{"compound": "intermetallic IrNi₄CuAl₄", "space_group": "Cm", "system": "biaxial ε∥ = -1.5%, (100) plane", "method": "PBEsol", "unit-cell edge length a [Å]": 13.25, "unit cell dimension b [Å]": 3.818, "cell parameter along the c axis [Å]": 4.945, "mass per unit volume [g/cc]": 8.430, "mean nearest-neighbour distance [Å]": 2.434, "distance from copper to the closest atom in its first coordination shell [Å]": 2.440}
{"compound": "C₆H₁₆O₁₄", "space_group": "P1̄", "system": "biaxial ε∥ = -1%, (001) plane", "method": "rVV10", "unit-cell edge length a [Å]": 6.074, "unit cell dimension b [Å]": 6.874, "cell parameter along the c axis [Å]": 7.297, "mass per unit volume [g/cc]": 1.984, "mean nearest-neighbour distance [Å]": 1.063, "distance from hydrogen to the closest atom in its first coordination shell [Å]": 0.984}
{"compound": "CMo₃NRu", "space_group": "Imm2", "system": "+0.5% [100] uniaxial strain", "method": "r2SCAN", "unit-cell edge length a [Å]": 4.187, "unit cell dimension b [Å]": 4.184, "cell parameter along the c axis [Å]": 8.254, "mass per unit volume [g/cc]": 9.532, "mean nearest-neighbour distance [Å]": 2.097, "distance from ruthenium to the closest atom in its first coordination shell [Å]": 2.108}
{"compound": "NbMnFe", "space_group": "Imma", "method": "r2SCAN", "unit-cell edge length a [Å]": 4.672, "unit cell dimension b [Å]": 4.851, "cell parameter along the c axis [Å]": 6.711, "mass per unit volume [g/cc]": 8.896, "mean nearest-neighbour distance [Å]": 2.490, "distance from manganese to the closest atom in its first coordination shell [Å]": 2.336}
{"compound": "As₄BIn₃", "space_group": "R3̄m", "system": "at a pressure of 6 GPa", "method": "PBEsol", "unit-cell edge length a [Å]": 3.614, "cell parameter along the c axis [Å]": 39.45, "mass per unit volume [g/cc]": 7.311, "mean nearest-neighbour distance [Å]": 2.592, "mean first-shell distance ⟨R⟩ for the As site [Å]": 2.609}
{"compound": "intermetallic Ba₃Al₂In₄", "space_group": "C2/m", "method": "r2SCAN", "unit-cell edge length a [Å]": 12.38, "unit cell dimension b [Å]": 5.023, "cell parameter along the c axis [Å]": 9.737, "mass per unit volume [g/cc]": 5.255, "mean nearest-neighbour distance [Å]": 3.068, "interaxial angle β in the conventional cell [°]": 105.0}
{"compound": "strontium titanium hydride (SrTiH₄)", "space_group": "R3̄m", "system": "at a pressure of 6 GPa", "method": "r2SCAN", "unit-cell edge length a [Å]": 3.415, "cell parameter along the c axis [Å]": 17.69, "mass per unit volume [g/cc]": 3.890, "mean nearest-neighbour distance [Å]": 1.966, "distance from hydrogen to the closest atom in its first coordination shell [Å]": 1.828, "longest H–X distance (X = first-shell neighbor) [Å]": 2.497}
{"compound": "magnesium rhodium cobalt carbide (MgRhCo₂C)", "space_group": "P4/mmm", "system": "biaxial ε∥ = +0.75%, (001) plane", "method": "PBEsol", "unit-cell edge length a [Å]": 3.777, "cell parameter along the c axis [Å]": 3.988, "mass per unit volume [g/cc]": 7.502, "mean nearest-neighbour distance [Å]": 2.066, "distance from carbon to the closest atom in its first coordination shell [Å]": 1.889, "longest C–X distance (X = first-shell neighbor) [Å]": 1.994}
{"compound": "BrIKRb", "space_group": "P4/mmm", "system": "biaxial ε∥ = -0.8%, (110) plane", "method": "PBEsol", "unit-cell edge length a [Å]": 4.877, "cell parameter along the c axis [Å]": 6.978, "mass per unit volume [g/cc]": 3.315, "mean nearest-neighbour distance [Å]": 3.432, "distance from potassium to the closest atom in its first coordination shell [Å]": 3.432, "longest K–X distance (X = first-shell neighbor) [Å]": 3.489}
{"compound": "chlorine azide", "space_group": "Cmc2₁", "system": "at a pressure of 4 GPa", "method": "HSE06+D3", "unit-cell edge length a [Å]": 5.313, "unit cell dimension b [Å]": 11.21, "cell parameter along the c axis [Å]": 3.856, "mass per unit volume [g/cc]": 2.240, "mean nearest-neighbour distance [Å]": 1.301}
{"compound": "intermetallic PtAg₃Cu₄", "space_group": "Pmm2", "system": "biaxial ε∥ = +1.5%, (100) plane", "method": "r2SCAN", "unit-cell edge length a [Å]": 3.768, "unit cell dimension b [Å]": 4.032, "cell parameter along the c axis [Å]": 7.535, "mass per unit volume [g/cc]": 11.21, "mean nearest-neighbour distance [Å]": 2.617, "distance from platinum to the closest atom in its first coordination shell [Å]": 2.601}
{"compound": "CaGe₄O₉", "space_group": "C2", "method": "r2SCAN", "unit-cell edge length a [Å]": 7.218, "unit cell dimension b [Å]": 11.12, "cell parameter along the c axis [Å]": 4.727, "mass per unit volume [g/cc]": 4.626, "mean nearest-neighbour distance [Å]": 1.807, "interaxial angle β in the conventional cell [°]": 116.1, "experimental value": "CaGe4O9 (hexagonal): density 4.61 g/cm³"}
{"compound": "barium strontium oxide (BaSr₄O₅)", "space_group": "C2/m", "method": "r2SCAN", "unit-cell edge length a [Å]": 12.31, "unit cell dimension b [Å]": 3.703, "cell parameter along the c axis [Å]": 9.106, "mass per unit volume [g/cc]": 5.222, "mean nearest-neighbour distance [Å]": 2.560, "interaxial angle β in the conventional cell [°]": 119.6}
{"compound": "tantalum tungsten nitride (Ta₂W₃N₅)", "space_group": "Amm2", "method": "r2SCAN", "unit-cell edge length a [Å]": 2.888, "unit cell dimension b [Å]": 2.890, "cell parameter along the c axis [Å]": 25.09, "mass per unit volume [g/cc]": 15.60, "mean nearest-neighbour distance [Å]": 2.200, "distance from tungsten to the closest atom in its first coordination shell [Å]": 2.186}
{"compound": "intermetallic MgMnRhPt", "space_group": "F4̄3m", "method": "r2SCAN", "unit-cell edge length a [Å]": 6.171, "mass per unit volume [g/cc]": 10.66, "mean nearest-neighbour distance [Å]": 2.672}
{"compound": "intermetallic CaInSn", "space_group": "P6₃/mmc", "system": "at a pressure of 2 GPa", "method": "r2SCAN", "unit-cell edge length a [Å]": 5.113, "cell parameter along the c axis [Å]": 6.840, "mass per unit volume [g/cc]": 5.867, "mean nearest-neighbour distance [Å]": 3.105, "distance from tin to the closest atom in its first coordination shell [Å]": 2.952, "longest Sn–X distance (X = first-shell neighbor) [Å]": 3.420}
{"compound": "intermetallic CoAuAgIn", "space_group": "I4̄m2", "system": "at a pressure of 6 GPa", "method": "PBEsol", "unit-cell edge length a [Å]": 4.500, "cell parameter along the c axis [Å]": 6.086, "mass per unit volume [g/cc]": 12.90, "mean nearest-neighbour distance [Å]": 2.716}
{"compound": "BaLaNO", "space_group": "R3m", "system": "-2.4% biaxial strain in the (0001) plane", "method": "HSE06", "unit-cell edge length a [Å]": 3.701, "cell parameter along the c axis [Å]": 19.33, "mass per unit volume [g/cc]": 6.653, "mean nearest-neighbour distance [Å]": 2.581, "distance from lanthanum to the closest atom in its first coordination shell [Å]": 2.469, "longest La–X distance (X = first-shell neighbor) [Å]": 2.659}
{"compound": "intermetallic Mg₂Sc₂Co", "space_group": "I4/mmm", "system": "at a pressure of 4 GPa", "method": "PBEsol", "unit-cell edge length a [Å]": 3.085, "cell parameter along the c axis [Å]": 19.27, "mass per unit volume [g/cc]": 3.575, "mean nearest-neighbour distance [Å]": 2.793, "distance from scandium to the closest atom in its first coordination shell [Å]": 2.641, "longest Sc–X distance (X = first-shell neighbor) [Å]": 3.159}
{"compound": "In₂SSe", "space_group": "P6̄m2", "system": "biaxial ε∥ = +1%, (0001) plane", "method": "r²SCAN+D3(BJ)", "unit-cell edge length a [Å]": 3.986, "cell parameter along the c axis [Å]": 16.52, "mass per unit volume [g/cc]": 4.979, "mean nearest-neighbour distance [Å]": 2.592, "distance from indium to the closest atom in its first coordination shell [Å]": 2.550, "longest In–X distance (X = first-shell neighbor) [Å]": 2.796}
{"compound": "triiron boride", "space_group": "Pnma", "system": "biaxial ε∥ = +1%, (010) plane", "method": "PBEsol", "unit-cell edge length a [Å]": 5.297, "unit cell dimension b [Å]": 6.471, "cell parameter along the c axis [Å]": 4.363, "mass per unit volume [g/cc]": 7.921, "mean nearest-neighbour distance [Å]": 2.054, "distance from iron to the closest atom in its first coordination shell [Å]": 2.038, "experimental value": "Fe3B (Pnma): a = 5.43, b = 6.66, c = 4.45 Å (polycrystal, X-ray and electron diffraction, on the paper's own axes); unstrained Fe3B (tetragonal, I-4): density 7.3 g/cm³ (theoretical density)"}
{"compound": "Ge₂Ni₃RuSi₂", "space_group": "Amm2", "system": "+1% [010] uniaxial strain", "method": "r2SCAN", "unit-cell edge length a [Å]": 3.056, "unit cell dimension b [Å]": 6.798, "cell parameter along the c axis [Å]": 9.700, "mass per unit volume [g/cc]": 7.886, "mean nearest-neighbour distance [Å]": 2.367, "distance from germanium to the closest atom in its first coordination shell [Å]": 2.374}
{"compound": "Ga2B5N6P", "space_group": "R3m", "system": "-1% biaxial strain in the (0001) plane", "method": "r2SCAN", "unit-cell edge length a [Å]": 2.822, "cell parameter along the c axis [Å]": 49.52, "mass per unit volume [g/cc]": 4.499, "mean nearest-neighbour distance [Å]": 1.629, "distance from boron to the closest atom in its first coordination shell [Å]": 1.506, "longest B–X distance (X = first-shell neighbor) [Å]": 1.712}
{"compound": "MnCoSi2", "space_group": "P21", "method": "PBEsol", "unit-cell edge length a [Å]": 4.447, "unit cell dimension b [Å]": 4.385, "cell parameter along the c axis [Å]": 4.452, "mass per unit volume [g/cc]": 6.506, "mean nearest-neighbour distance [Å]": 2.268, "interaxial angle β in the conventional cell [°]": 90.52}